Within G0W0@r2SCAN, vacancy-ordered double perovskite Rb2SnBr6 [Fm-3m] (on the r2SCAN+rVV10 structure) is found to have a calculated Eg^dir of 3.51 eV.

Within vdW-DF3-opt2, hexagonal LaBr3 is found to have a calculated Eg^dir of 3.04 eV. Experiment gives it a band gap of 5.3 eV.

rock-salt KF was studied in revPBE, where its calculated Eg^dir equals 5.91 eV. In the lab, KF (Fm-3m) shows a band gap of 10.8 eV (rock salt, mostly low-temperature values).

Hg3AsS4Cl [P63mc] (on the r2SCAN structure) was studied in evGW0, where its calculated Eg^dir equals 3.17 eV.

Within mBJ, monoclinic SnCdNa2S4 [C2, #5] (geometry from r2SCAN plus rVV10 nonlocal correlation) is found to have a calculated Eg^dir of 3.28 eV.

orthorhombic CaSiN2 was studied in HSE06+D3, where its calculated Eg^dir equals 4.94 eV. In the lab, it shows an optical gap of 4.16 eV (orthorhombic, powder, diffuse reflection spectrum).

Within r2SCANh, tetragonal Ag5CsTe3 [P42/mnm, #136] is found to have a calculated Eg^dir of 0.75 eV.

Within an optimally tuned hybrid with spin-orbit coupling, marcasite-type OsP2 [Pnnm, #58] (using the r²SCAN-relaxed structure) is found to have a calculated Eg^dir of 1.27 eV.

Within B3LYP, zinc-blende InSb [F-43m, #216] (geometry from r2SCAN plus rVV10 nonlocal correlation) is found to have a calculated Eg^dir of 0.44 eV. When it is measured, the band gap is 0.18 eV (zincblende, 298 K).

BaZnF4 [Cmc21] was studied in B3LYP, where its calculated Eg^dir equals 7.25 eV.

Bi7O5F11 [C2] was studied in HSE06 (remark: it relaxed far from the starting structure), where its calculated Eg^dir equals 5.35 eV. When Bi7O5F11 (C2) is measured, the band gap is 4.05 eV (UV-vis diffuse reflectance).

rock-salt BaO [Fm-3m, #225] was studied in vdW-DF-cx, where its calculated Eg^dir equals 1.93 eV. When it is measured, the smallest direct gap is 3.98 eV (NaCl type, single crystal, 2 K, direct gap at X point).

Within PBE0, mixed-valence perovskite AuCsI3 (geometry from r2SCAN plus rVV10 nonlocal correlation) is found to have a calculated Eg^dir of 1.31 eV. When it is measured, the band gap is 1.31 eV (mixed-valence double perovskite, direct).

Within CAM-B3LYP, tetragonal Ga4Pb4GeS12 [P-421c, #114] (using the r²SCAN-relaxed structure) is found to have a calculated Eg^dir of 5.91 eV. When it is measured, the band gap is 2.35 eV (tetragonal, approximate).

Within B3LYP, TlAsSe2 [P21/c] (remark: it relaxed far from the starting structure) is found to have a calculated Eg^dir of 2.39 eV.

orthorhombic FeErO3 [Pnma, #62] was studied in r2SCAN+rVV10 (remark: 4f levels left out), where its calculated Eg^dir equals 1.62 eV. Experiment gives FeErO3 (Pnma) a band gap of 2.1 eV (nanostructure).